DFT results

Crystal & Space group & Case & Method & Remark & Result & lab value \\
\hline
rhombohedral La2CoNiO6 & R-3, No. 148 & - & PBE+U & - & magnetization M 0.3 μ_B/atom & - \\
orthorhombic Mg2Cd2SeTe3 & Fmm2, No. 42 & - & PBE0@PBE & - & calculated Eg 2.7 eV & - \\
orthorhombic Pb2BiTaO6 & Amm2, No. 38 & - & DFT (PBEsol) & - & atomic volume 17 Å^3/atom & - \\
cubic SrNbO3 & Pm-3m, No. 221 & pressurized to 20 GPa & PET-MAD-S 1.6 (machine-learned potential) & - & atomic volume 12 Å^3/atom & SrNbO3 (Pnma) at ambient pressure: volume 13.07 Å³/atom (diffraction) \\
monoclinic CoCu & C2/m, No. 12 & - & PET-OMat-S (machine-learned potential) & - & Voigt–Reuss–Hill shear modulus 67.10 GPa; Hill Young's modulus EH 177.3 GPa; VRH Poisson's ratio 0.321; aggregate compressional wave velocity VP 5.334 km/s; speed of sound (shear waves, polycrystal) 2.737 km/s; elastic Debye temperature θD 406.1 K & - \\
monoclinic GeSiCSn & Cm, No. 8 & - & DFT (r2SCAN) & - & shortest Ge nearest-neighbour distance 2.431 Å; maximum distance from Ge to its first-shell neighbors 3.124 Å & - \\
Li2SnWO6 & P4/m & at 10 GPa & hybrid DFT (HSE06) & - & calculated lowest direct bandgap 3.897 eV & - \\
RbCl & Pm-3m & +3% biaxial strain in the (111) plane, other dimensions held & hybrid DFT (HSE06) & - & calculated lowest direct bandgap 5.918 eV & unstrained RbCl (Fm-3m): band gap 8.3 eV \\
trigonal In2GaAl3P6 & P3m1, No. 156 & - & GFN1-xTB (tight binding) & - & C44 25.30 GPa; VRH Poisson's ratio 0.303; calculated Vickers hardness (empirical relation) 4.806 GPa; aggregate compressional wave velocity VP 5.766 km/s; speed of sound (shear waves, polycrystal) 3.064 km/s; elastic Debye temperature θD 357.9 K & - \\
B2 LuIr & Pm-3m, No. 221 & - & PBEsol+SOC & doubtful & electronic density of states near the Fermi level (within about 0.2 eV) 0.183 states/eV per atom; average band velocity magnitude at EF 2.193 10⁵ m/s & - \\
MnSnO3 & R3c & +2% biaxial strain in the (0001) plane & DFT (LDA) & - & magnetization M 0.0 μ_B/atom & - \\
trigonal AlB2As3 & P3m1, No. 156 & - & DFT (r2SCAN) & doubtful: the average over energy may be far from the value at the Fermi level itself, and can even change the other way & electronic density of states near the Fermi level (within about 0.4 eV) 0.210 states/eV per atom & - \\
AlN & - & - & r²SCAN+D4 & - & ε(0) 8 & static permittivity 8.5 (hexagonal) \\
trigonal FeCoNi & P3m1, No. 156 & - & LDA (VWN) & - & magnetization M 1.6 μ_B/atom & Fe0.333Co0.333Ni0.333 (alloy, Fm-3m): saturation moment per atom 1.702 μB (5 K, SQUID magnetometry) \\
defect chalcopyrite ZnGa2Se4 & - & (001)-plane biaxial strain: +2% & DFT (PBE) & - & hole effective mass (harmonic mean over directions) 0.396 mₑ; E(ε) − E(0) 2.979 meV atom⁻¹; average in-plane normal stress (+ tensile, − compressive) 1.004 GPa & - \\
LiPF4 & P-43m & - & DFT (PBEsol) & - & hole effective mass (harmonic mean over directions) 5.385 mₑ & - \\
Pb6SeS5 & C2/m & -1.5% biaxial strain in the (010) plane & DFT (PBE) & - & unit-cell edge length a 7.290 Å; lattice parameter b 12.97 Å; c-axis lattice parameter 7.291 Å; density 7.575 g/cm³; average nearest-neighbor distance 2.965 Å; shortest S nearest-neighbour distance 2.920 Å & - \\
orthorhombic Sr2Ca2As2O & Cmm2, No. 35 & (100)-plane biaxial strain: -1% & PET-OMAD-S (machine-learned potential) & - & atomic volume 24 Å^3/atom & - \\
cubic CaIr2 & Fd-3m, No. 227 & using the SrIr2 cell parameters & DFT (r2SCAN) & without LO-TO splitting & highest-frequency Γ mode without LO–TO splitting 218 cm^-1 & - \\
monoclinic Ti4Si3Ge & P2/m, No. 10 & - & PET-OMat-S (machine-learned potential) & - & Voigt–Reuss–Hill shear modulus 53.84 GPa; Hill Young's modulus EH 140.8 GPa & - \\
trigonal ZrSnS3Se & P3m1, No. 156 & - & DFT (PBE) & - & calculated Eg 0.4 eV & - \\
Sr2HfNbO6 & P4/mmm & +1.5% uniaxial strain along [110] & PET-OMAD-S (machine-learned potential) & - & atomic volume 14 Å^3/atom & - \\
SrAl2SnO6 & I-42m & - & DFT (PBEsol) & - & calculated lowest direct bandgap 0.893 eV & - \\
orthorhombic Mn3CdZn2 & Cmmm, No. 65 & - & DFT (PBE) & doubtful: it includes the strain energy of another functional's geometry & formation energy 0.2 eV per atom & - \\